DFT-HSE06 predicts that monoclinic Ge9O3N10 (#11) has a calculated least direct gap of 3.75 eV.

DFT-HSE06 gives tetragonal YAg2Zn2(AsO4)3 (#142) a calculated least direct gap of 2.96 eV.

As measured, InGaO3 (β-Ga2O3 type, C2/m) has a band gap of 3.3 eV (approximate). DFT-HSE06 gives hexagonal InGaO3 (#194) a calculated least direct gap of 3.49 eV and a calculated band gap with spin-orbit coupling of 3.26 eV.

In experiments on TiCl2 (C6, P-3m1), the density is 3.13 g/cm³. HSE06+D3 predicts that hexagonal TiCl2 (#194) (spin polarisation off) has a calculated least direct gap of 1.68 eV and a density of 3.66 g/cm³.

DFT-r2SCAN gives β-MoSi2 (#180) a calculated least direct gap of 0.70 eV.

DFT-HSE06 predicts that tetragonal CdSb2 (#92) has a calculated least direct gap of 1.20 eV.

DFT-r2SCAN predicts that orthorhombic Bi3SbAs2 (#36) has a calculated least direct gap of 0.22 eV and a calculated band gap with spin-orbit coupling of 0.00 eV.

DFT-HSE06 predicts that InVO4-III has a calculated least direct gap of 4.70 eV.

DFT-r2SCAN gives orthorhombic AlC2P (#26) a calculated least direct gap of 2.31 eV.

When AgInTe2 (I-42d) is measured, the smallest direct gap is 1.12 eV (300 K, absorption). DFT-HSE06 gives chalcopyrite AgInTe2 a calculated least direct gap of 1.00 eV.

DFT-HSE06 gives cubic NF3 (#198) a calculated least direct gap of 8.94 eV.

DFT-r2SCAN predicts that cubic TiCuGa (#216) has a calculated least direct gap of 0.38 eV.

r2SCAN+U gives rhombohedral AlV(BO3)2 (#148) a calculated least direct gap of 1.93 eV.

DFT-HSE06 gives SrCaBr2F2 (P4mm) a calculated least direct gap of 6.39 eV and a calculated band gap with spin-orbit coupling of 6.21 eV.

As measured, Cu2O(SeO3) (cubic chiral, P213) has a band gap of 2.5 eV (single crystal, 15 K, spectroscopic ellipsometry). r2SCAN+U predicts that monoclinic Cu2O(SeO3) has a calculated least direct gap of 1.99 eV.

In the lab, Gd2O3 (Ia-3) shows a band gap of 5.3 eV (approximate). DFT-HSE06 gives monoclinic Gd2O3 (#12) a calculated least direct gap of 5.52 eV and a calculated band gap with spin-orbit coupling of 5.31 eV.